Computed values

At the r2SCAN+D3(BJ)-ATM level, Ga3InN3As [No. 38] shows a V/N of 15 A^3/atom.

At the PBE level, ordered Ta0.5Nb0.5Co3 [No. 123] (+1.6% uniaxial strain along [001]) shows a V/N of 12 A^3/atom.

At the PET-OMat-S (machine-learned potential) level, HfGe2NbO8 [No. 21] shows a V/N of 13 A^3/atom.

At the PBE level, SnCdF6 [No. 148] (+1.5% biaxial strain in the (0001) plane) shows a V/N of 17 A^3/atom. When unstrained SnCdF6 (R-3) is measured, the volume is 15.06 Å³/atom (diffraction).

At the SevenNet-0 (machine-learned potential) level, HgCaC2O6 [No. 148] shows a V/N of 13 A^3/atom.

According to MACE-MPA-0 (machine-learned potential), Ga3GdO6 [No. 12] has a V/N of 13 A^3/atom.

At the PET-OMat-S (machine-learned potential) level, GeSiCSn [No. 25] shows a V/N of 19 A^3/atom.

At the PET-OMAD-S (machine-learned potential) level, Ge3Si3N8 [Cc] (-1% biaxial strain in the (100) plane) shows a V/N of 11 A^3/atom.

At the PBE level, Ti6HfN7 [No. 12] (-0.8% uniaxial strain along [001]) shows a V/N of 10 A^3/atom.

At the r2SCAN level, NbBiCa2O6 [No. 87] shows a V/N of 14 A^3/atom.

At the SevenNet-l3i5 (machine-learned potential) level, Al2YLaO6 [No. 121] shows a V/N of 11 A^3/atom.

According to r2SCAN, PdS [No. 194] has a V/N of 16 A^3/atom. Measurements on PdS (P42/m) find a volume of 17.07 Å³/atom (diffraction).

According to PET-MAD-S 1.6 (machine-learned potential), Tl2TeCl6 [No. 225] (+2% uniaxial strain along [001]) has a V/N of 29 A^3/atom. Experimentally, unstrained Tl2TeCl6 (Fm-3m) has a volume of 28.68 Å³/atom (diffraction).

At the GFN1-xTB (tight binding) level, Mo3NbSe8 [No. 187] (remark: doubtful: it relaxed to a cell whose proportions differ from the given one's by over 8%) shows a V/N of 19 A^3/atom.

At the r2SCAN+D3(BJ)-ATM level, TiO2 [No. 227] shows a V/N of 24 A^3/atom. When TiO2 (P42/mnm) is measured, the volume is 10.40 Å³/atom (diffraction).

According to PBEsol, GaMn2P3 [No. 187] (at 9 GPa) has a V/N of 13 A^3/atom.

At the Vashishta (force field) level, alpha-cristobalite SiO2 [No. 92] (-1% uniaxial strain along [001]) shows a V/N of 13 A^3/atom. In experiments on unstrained SiO2 (P41212), the volume is 14.36 Å³/atom (301 K, diffraction).

At the PBEsol level, beta-Si3N4 (-2.4% biaxial strain in the (10-10) plane) shows a V/N of 10 A^3/atom. When unstrained Si3N4 (P63/m) is measured, the volume is 10.39 Å³/atom (200 K, diffraction).

At the SevenNet-l3i5 (machine-learned potential) level, PbFe2TiO6 [R3] shows a V/N of 12 A^3/atom.

At the PBE+D3(BJ) level, Bi4S3Te3 [R3m] (-0.5% biaxial strain in the (0001) plane) shows a V/N of 29 A^3/atom.

According to GFN1-xTB (tight binding), Sn3GeSi2 [P3m1] has a V/N of 28 A^3/atom.

At the PBEsol level, Si8C5Ge3 [No. 6] (at 20 GPa) shows a V/N of 12 A^3/atom.

According to PBEsol, δ′-NbN has a V/N of 10 A^3/atom. Experiment gives it a volume of 10.55 Å³/atom (diffraction).

According to PBEsol, Ti3V2N5 [Immm] has a V/N of 9 A^3/atom.

According to PET-MAD-S 1.6 (machine-learned potential), V2BiLaO8 [No. 119] has a V/N of 15 A^3/atom.

According to LAK, rock-salt PbSe has a V/N of 32 A^3/atom. In the lab, it shows a volume of 28.71 Å³/atom (diffraction).

According to SevenNet-l3i5 (machine-learned potential), Co6ZrGe3Si3 [No. 187] (+1% biaxial strain in the (0001) plane) has a V/N of 13 A^3/atom.

At the PBE level, Ni9HoSi4 [No. 140] shows a V/N of 12 A^3/atom.

At the MACE-MPA-0 (machine-learned potential) level, Ga2InAl5Sb2As6 [No. 6] (+2% uniaxial strain along [010]) shows a V/N of 26 A^3/atom.

According to PBE, AlYO3 [No. 167] has a V/N of 10 A^3/atom. Experiment gives AlYO3 (P63/mmc) a volume of 12.34 Å³/atom (diffraction).

According to PET-OMat-S (machine-learned potential), CaCsBr3 [No. 194] has a V/N of 40 A^3/atom.

At the PBEsol level, In2ScYN4 [No. 166] shows a V/N of 13 A^3/atom.